First-principles data

[HSE06] BaCuBi (space group I41md) (remark: doubtful): calculated band gap = 0.26 eV
[HSE06+D3(BJ)] Pd4Te3SeI8 (space group Cm): calculated band gap = 0.27 eV
[HSE06] AgZnPO4 (space group I-4): calculated band gap = 3.81 eV
[HSE06] Ir5CuAl4 (space group P4/mmm), (110) surface, 8.4 Å film: calculated band gap = 0.00 eV
[HISS] C40 TiSi2 (space group P6222), (11-20) surface, 3.9 Å film: calculated band gap = 0.00 eV [lab value: bulk TiSi2 (face-centred orthorhombic, Fddd): band gap 0 eV (a metal, no gap)]
[HSE06] Au3AgBi2In2 (space group Pmmm): calculated band gap = 0.00 eV
[HSE12s+SOC] TaNbC2(11-20) (space group R3m), 6.2 Å thick film: calculated band gap = 0.00 eV
[HSE12] YRh2Zn2 (space group P4/mbm): calculated band gap = 0.00 eV
[v2-sregTM] TaVRuAl(110) (space group F-43m), 4.4 Å thick film: calculated band gap = 0.00 eV
[BEEF-vdW] AgCu5(110) (space group P4/mmm), 5.6 Å thick film: calculated band gap = 0.00 eV
[HSE06] FePtCo2Mn8 (space group Pm) (remark: doubtful: the cell isn't fully relaxed): calculated band gap = 0.00 eV
[HSEsol] SrAgO2 (space group P4/mmm): calculated band gap = 0.00 eV
[r²SCAN] YCoSn (space group Pnma), (100) surface, 3.6 Å film (remark: doubtful: the gap is so narrow that the bands may be crossed or inverted): calculated band gap = 0.09 eV
[LDA] ZrMoSe4 (space group Cm), atomically thin sheet, 2L: calculated band gap = 0.18 eV
[HSE06] Cd2Hg2ZnS5(010) (space group Cm), 6.1 Å thick film: calculated band gap = 2.35 eV
[B1WC] Cs2SnBrClI2 (space group C2/m): calculated band gap = 2.00 eV
[HSE06] ZnSnO3(010) (space group Pnc2), 11.7 Å thick film: calculated band gap = 2.56 eV [lab value: bulk ZnSnO3 (R-3): band gap 3.7 eV (powder, optical absorption)]
[PBEsol] VAuNi4 (space group F-43m): calculated band gap = 0.00 eV
[HSE06] Y6CoCu5 (space group Immm), (001) surface, 21.6 Å film: calculated band gap = 0.00 eV
[PBEsol] Sc2Cu4AlGa5 (space group Cmmm): calculated band gap = 0.00 eV
[HSE06] Ca2MnI6 (space group R-3), sheet, 2 layers: calculated band gap = 4.20 eV
[LDA] Ba2IrRhSb2F2 (space group P-4m2): calculated band gap = 0.00 eV
[r²SCAN] BaMo3Te3(0001) (space group P63/m), 6.8 Å thick film: calculated band gap = 0.00 eV
[HSE06+D3(BJ)] VPt4S3Se7 (space group Cm), atomically thin sheet, 1-layer slab: calculated band gap = 1.04 eV